{"formula": "YAlO3 (yttrium aluminum oxide)", "sg": "Pnma, No. 62", "xc": "MS2", "mean atomic volume [A^3/atom]": 10.1, "measured": "YAlO3 (P63/mmc): volume 12.34 Å³/atom (diffraction)"}
{"formula": "wulfenite (PbMoO4)", "xc": "RPBE", "mean atomic volume [A^3/atom]": 16.4, "measured": "volume 14.88 Å³/atom (diffraction)"}
{"formula": "V6O13 (vanadium oxide)", "sg": "C2/m, No. 12", "xc": "PBEsol, at 300 K with vibrations, on the crystal relaxed again in that", "mean atomic volume [A^3/atom]": 11.3, "measured": "volume 11.49 Å³/atom (diffraction)"}
{"formula": "CaTa2O6", "sg": "Pnma", "xc": "PBE0", "mean atomic volume [A^3/atom]": 12.4, "measured": "volume 12.41 Å³/atom (diffraction)"}
{"formula": "scheelite ZrGeO4", "xc": "RPBE", "mean atomic volume [A^3/atom]": 11.0, "measured": "volume 10.41 Å³/atom (diffraction)"}
{"formula": "A15 V3Ir", "xc": "RPBE", "mean atomic volume [A^3/atom]": 13.9, "measured": "volume 13.70 Å³/atom (diffraction)"}
{"formula": "Sr2CuO2Cl2", "sg": "I4/mmm, No. 139", "xc": "revPBE", "remark": "it relaxed far from the starting structure", "mean atomic volume [A^3/atom]": 23.5, "measured": "volume 17.63 Å³/atom (diffraction)"}
{"formula": "GdRh2", "sg": "Fd-3m", "xc": "r²SCAN+D4", "mean atomic volume [A^3/atom]": 17.6}
{"formula": "LBO (LiB3O5)", "sg": "Pna21, No. 33", "xc": "vdW-DF2", "mean atomic volume [A^3/atom]": 9.2, "measured": "volume 9.09 Å³/atom (98 K, diffraction)"}
{"formula": "Pb5Ge3O11", "sg": "P3, No. 143", "xc": "r²SCAN+D3", "mean atomic volume [A^3/atom]": 16.9, "measured": "volume 16.76 Å³/atom (diffraction)"}
{"formula": "β-SeCl4", "xc": "optB88-vdW", "mean atomic volume [A^3/atom]": 26.6, "measured": "volume 27.18 Å³/atom (diffraction)"}
{"formula": "tetragonal BiOCl", "sg": "P4/nmm", "xc": "BLYP", "remark": "it relaxed far from the starting structure", "mean atomic volume [A^3/atom]": 32.8, "measured": "volume 18.59 Å³/atom (diffraction)"}